Computed values

compound & symmetry & case & functional & remark & result & expt. \\
\hline
Sc & R-3m & +2% biaxial strain in the (0001) plane & PET-MAD-S 1.6 (machine-learned potential) & - & volume 26.0 A^3/atom & unstrained Sc (P63/mmc): volume 25.00 Å³/atom (diffraction) \\
Al2Cu & P4/mmm & - & LDA (VWN) & - & mean density of states in a window of roughly ±0.2 eV centred on E_F 0.316 states/eV per atom & - \\
WMoO6 & - & 2D slab & PBEsol+U & - & calculated lowest direct bandgap 1.301 eV & - \\
alpha-Y & - & -1.5% uniaxial strain along [11-20] & PET-OMat-S (machine-learned potential) & - & strain energy 0.981 meV/atom; uniaxial tensile stress (negative in compression) -0.661 GPa & - \\
SiSn & Pmma & - & LDA & without LO-TO splitting & maximum zone-center phonon frequency (no LO-TO splitting) 418 cm⁻¹ & - \\
SrZrFe4 & F-43m & at 4 GPa & revPBE & - & magnetic moment per atom 1.11 μB/atom & - \\
Ag2TaNbO6 & C2 & - & GGA-PBE & - & enthalpy of formation -1.95 eV/atom & - \\
Sn2S3O12 & R-3 & -3% biaxial strain in the (0001) plane & HSE06@PBE & - & calculated band gap 4.41 eV & - \\
InC & Fm-3m & - & GGA-PBE & - & incompressibility 124 GPa & - \\
Ti2CN & R-3m & -1.2% uniaxial strain along [1-100] & GFN1-xTB (tight binding) & - & strain energy 1.283 meV/atom; uniaxial tensile stress (negative in compression) -3.909 GPa & - \\
In3Ga2AlSb6 & Cm & - & r²SCAN & doubtful: it includes the strain energy of another functional's geometry & enthalpy of formation -0.21 eV/atom & - \\
MoFeIr2B2 & Pmn21 & - & GGA-PBEsol & - & mean density of states in a window of roughly ±0.4 eV centred on E_F 0.596 states/eV per atom; degree of spin polarisation around E_F -5.58 %; maximum local spin moment 2.170 μB & - \\
WMoS2Se2 & P-6m2 & - & PBE+D3(BJ) & - & enthalpy of formation -0.78 eV/atom & - \\
Ta2O5 & I4/mmm & at 2.5 GPa & SCAN & - & calculated band gap 2.08 eV & Ta2O5 (phase not stated) at ambient pressure: band gap 4.2 eV (300 K) \\
B2 CoGa & - & -4.5% biaxial strain in the (001) plane & r²SCAN & - & volume 11.3 A^3/atom & unstrained CoGa (Pm-3m): volume 11.92 Å³/atom (diffraction) \\
rhombohedral LaAlO3 & R-3c & +2% biaxial strain in the (0001) plane & r²SCAN & - & electron effective mass 0.90 m_e & - \\